Within r2SCAN+U, the copper vanadium oxide CuVO4 [C2/c, monoclinic] is found to have a cell volume per atom of 14.9 Å3/atom.
K2VSbSe2S3 [Ama2] was studied in r2SCAN+rVV10, where its cell volume per atom equals 28.9 Å3/atom.
Within r2SCAN meta-GGA, Pb6Zr15N10 [P-3m1] is found to have a cell volume per atom of 16.6 Å3/atom.
When K2S (Fm-3m) is measured, the volume is 33.65 Å³/atom (diffraction). K2S [Pnma] was studied in r2SCAN+rVV10, where its cell volume per atom equals 29.8 Å3/atom.
Experiment gives Cs3BS3 (P21/c) a volume of 33.02 Å³/atom (diffraction). Cs3BS3 [R-3c, rhombohedral] was studied in r2SCAN meta-GGA, where its cell volume per atom equals 37.4 Å3/atom.
NiSi4B28As30 [Cm] was studied in r2SCAN meta-GGA, where its cell volume per atom equals 14.1 Å3/atom.
Within r2SCAN+rVV10, KRh14Te2 [P4/mmm] is found to have a cell volume per atom of 16.7 Å3/atom.
Within r2SCAN meta-GGA, Ca2GaO2(BO3) [Ima2, orthorhombic] is found to have a cell volume per atom of 10.8 Å3/atom.
Within r2SCAN meta-GGA, Zr3Hg2N2 [R-3m] is found to have a cell volume per atom of 16.3 Å3/atom.
the titanium lead oxide Ti2PbO [Cmcm, orthorhombic] was studied in r2SCAN meta-GGA, where its cell volume per atom equals 17.0 Å3/atom.
Within r2SCAN meta-GGA, Ta4ReSb11O32 [P1, triclinic] (nonmagnetic calculation) is found to have a cell volume per atom of 13.4 Å3/atom.
NaSiO(OH)3 [R-3, rhombohedral] was studied in r2SCAN+rVV10, where its cell volume per atom equals 9.7 Å3/atom.
the copper aluminum oxide CuAl5O9 [P321, trigonal] was studied in r2SCAN meta-GGA, where its cell volume per atom equals 8.7 Å3/atom.
P15S2 [Pc] was studied in r2SCAN+D4, where its cell volume per atom equals 21.2 Å3/atom.
Within GGA-PBEsol, the niobium gold nitride Nb2AuN [Cmcm, orthorhombic] is found to have a cell volume per atom of 14.0 Å3/atom.
Within r2SCAN meta-GGA, the hafnium zirconium carbide Hf2ZrC3 [Immm, orthorhombic] is found to have a cell volume per atom of 12.7 Å3/atom.
intermetallic Ba2Zr2Al7Bi [P-3m1, trigonal] was studied in r2SCAN meta-GGA, where its cell volume per atom equals 26.8 Å3/atom.
RhVO4 [I41md] was studied in r2SCAN+U, where its cell volume per atom equals 10.1 Å3/atom.
Within r2SCAN+rVV10, the lead platinum tin oxide PbPtSnO6 [P42nm, tetragonal] is found to have a cell volume per atom of 12.2 Å3/atom.
the yttrium copper scandium sulfide YCu2ScS4 [P21/m, monoclinic] was studied in r2SCAN meta-GGA, where its cell volume per atom equals 19.4 Å3/atom.
the indium aluminum selenide InAlSe3 [Cc, monoclinic] was studied in r2SCAN meta-GGA, where its cell volume per atom equals 27.2 Å3/atom.
Within HSE06 hybrid DFT, the calcium titanium oxide CaTi2O5 [Pnma, orthorhombic] is found to have a cell volume per atom of 12.0 Å3/atom.
Within r2SCAN+D4, BiAl2O3F3 [P31m] is found to have a cell volume per atom of 12.3 Å3/atom.
Within r2SCAN meta-GGA, the cesium iridium zinc arsenide CsIr6Zn4As2 [P4/mmm, tetragonal] is found to have a cell volume per atom of 17.6 Å3/atom.